Simulation summary

At the r²SCAN+rVV10 level, diarsenic trisulfide in Pnma shows a bulk modulus of 27 GPa. In the lab, As2S3 (monoclinic alpha (orpiment), P21/c) shows a bulk modulus of 13.3 GPa (300 K, high-pressure powder XRD). According to r2SCAN meta-GGA, La3RuPd2 in Cmmm has a worst-axis ρ_0λ of 21.9 ×10⁻¹⁶ Ω m². According to r2SCAN meta-GGA, AcGaHfO5 in C2/c has an energy separation between the two highest valence bands of 0.00 eV. At the r2SCAN meta-GGA level, Ac2O6RhZn in P21/c shows a Zn 3d orbital occupancy per atom of 9.9, a mean energy of the filled zinc 3d states measured from the valence band edge of -5.46 eV, a Rh 4d orbital occupancy per atom of 6.9, a mean energy of the filled rhodium 4d states measured from the valence band edge of -3.25 eV, an Ac 6d orbital occupancy per atom of 1.1 and a mean energy of the filled actinium 6d states measured from the valence band edge of -3.57 eV.